First-principles data

InAgTeSe in Cc | hybrid DFT (HSE06) | computed E$_{g}$ (direct) 0.92 eV | computed band gap with SOC 0.78 eV
WMgCa$_{2}$O$_{6}$ in P2$_{1}$/c | DFT (r2SCAN) | computed E$_{g}$ (direct) 3.92 eV
GaZn$_{2}$PN$_{4}$ in I$\bar{4}$ | HSEsol | computed E$_{g}$ (direct) 4.54 eV | crystal density 5.75 g/cc | energy above the lowest-energy combination of other phases 14 meV per atom
NbEuNdBaO$_{6}$ in P$\bar{1}$ | hybrid DFT (HSE06) (remark: 4f levels left out) | computed E$_{g}$ (direct) 1.71 eV
NiSeO$_{4}$ in Cmcm | hybrid DFT (HSE06) | computed E$_{g}$ (direct) 4.77 eV | computed band gap with SOC 4.35 eV
AuCsSe$_{2}$ in P4/mbm | hybrid DFT (HSE06) | computed E$_{g}$ (direct) 2.11 eV | computed band gap with SOC 1.77 eV
calcium ferrite-type CaAl2O4 in Pnma | hybrid DFT (HSE06) | computed E$_{g}$ (direct) 6.75 eV
AlZnAsS in R3m | hybrid DFT (HSE06) | computed E$_{g}$ (direct) 2.30 eV
AgTbSe$_{2}$ in I4$_{1}$md | hybrid DFT (HSE06) (remark: 4f levels left out) | computed E$_{g}$ (direct) 2.54 eV
orthorhombic CdCu$_{2}$GeS$_{4}$ | hybrid DFT (HSE06) | computed E$_{g}$ (direct) 1.67 eV | computed band gap with SOC 1.67 eV; vs expt.: band gap = 2.05 eV (orthorhombic)
tetradymite-type Sb$_{2}$Te$_{2}$Se in R$\bar{3}$m | hybrid DFT (HSE06) | computed E$_{g}$ (direct) 0.21 eV | computed band gap with SOC 0.15 eV; vs expt.: band gap = 0.34 eV (296 K, optical transmission)
Sc$_{2}$Ge$_{2}$O$_{7}$ in Fd$\bar{3}$m | hybrid DFT (HSE06) | computed E$_{g}$ (direct) 5.71 eV | computed band gap with SOC 5.60 eV
chalcopyrite AlCuTe$_{2}$ | hybrid DFT (HSE06) | computed E$_{g}$ (direct) 2.26 eV | computed band gap with SOC 2.04 eV; vs expt.: band gap = 2.06 eV (approximate), band gap = 2.06 eV
Ba$_{2}$O$_{2}$F$_{2}$ in C2/m | hybrid DFT (HSE06) | computed E$_{g}$ (direct) 5.07 eV | computed band gap with SOC 5.07 eV
In$_{2}$CuLiTe$_{4}$ in I$\bar{4}$ | hybrid DFT (HSE06) | computed E$_{g}$ (direct) 1.58 eV
Cd4SeS3 in P-43m | DFT (r2SCAN) | computed E$_{g}$ (direct) 1.37 eV
VLuO$_{4}$ in C2/m | hybrid DFT (HSE06) | computed E$_{g}$ (direct) 4.82 eV | crystal density 5.49 g/cc | energy above the lowest-energy combination of other phases 70 meV per atom; vs expt.: VLuO4 (I41/amd): band gap = 3.76 eV (optical absorption); VLuO4 (zircon type, I41/amd): density = 6.23 g/cm³
NbLi$_{2}$OF$_{5}$ in Cm | hybrid DFT (HSE06) | computed E$_{g}$ (direct) 6.12 eV
TiLi$_{4}$S$_{4}$ in I$\bar{4}$2m | hybrid DFT (HSE06) | computed E$_{g}$ (direct) 3.90 eV
Ra$_{3}$Sb$_{2}$O$_{8}$ in R$\bar{3}$m | hybrid DFT (HSE06) | computed E$_{g}$ (direct) 4.34 eV
Cd$_{2}$SiS$_{4}$ in I$\bar{4}$2m | hybrid DFT (HSE06) | computed E$_{g}$ (direct) 3.71 eV | computed band gap with SOC 3.29 eV
AlCa$_{3}$Sb$_{3}$ in Pnma | hybrid DFT (HSE06) | computed E$_{g}$ (direct) 0.76 eV | computed band gap with SOC 0.56 eV; vs expt.: band gap = 0.65 eV
PdSe2 in C2/c | HSEsol | computed E$_{g}$ (direct) 0.75 eV | crystal density 7.26 g/cc | energy above the lowest-energy combination of other phases 8 meV per atom; vs expt.: PdSe2 (distorted pyrite-type orthorhombic, Pbca): density = 6.77 g/cm³
CaTi4(PO4)6 in R-3 | hybrid DFT (HSE06) | computed E$_{g}$ (direct) 4.64 eV | crystal density 2.94 g/cc | energy above the lowest-energy combination of other phases -26 meV per atom
GaN | r²SCANh | computed E$_{g}$ (direct) 3.13 eV | computed band gap with SOC 3.12 eV | crystal density 6.16 g/cc | energy above the lowest-energy combination of other phases -668 meV per atom; vs expt.: band gap = 3.39 eV (2H, 300 K), band gap = 3.45 eV (wurtzite, 298 K), density = 6.07 g/cm³ (hexagonal)
ZnCu$_{2}$SiSe$_{2}$S$_{2}$ in C2 | hybrid DFT (HSE06) | computed E$_{g}$ (direct) 2.46 eV | computed band gap with SOC 2.43 eV
Mo$_{2}$CaO$_{4}$ in I$\bar{4}$m2 | hybrid DFT (HSE06) | computed E$_{g}$ (direct) 1.89 eV
GaLa$_{2}$N$_{3}$ in C2/c | hybrid DFT (HSE06) | computed E$_{g}$ (direct) 2.78 eV | computed band gap with SOC 2.63 eV
AlTlF$_{4}$ in P4/mbm | hybrid DFT (HSE06) | computed E$_{g}$ (direct) 5.41 eV
AuZnCuSiTeSe$_{2}$S in P2$_{1}$ | hybrid DFT (HSE06) | computed E$_{g}$ (direct) 1.98 eV
Pr2Zr2O7 in Fd-3m | hybrid DFT (HSE06) (remark: 4f levels left out) | computed E$_{g}$ (direct) 5.33 eV
BaCa2Ti2O7 in I4/mmm | hybrid DFT (HSE06) | computed E$_{g}$ (direct) 3.54 eV | computed band gap with SOC 3.25 eV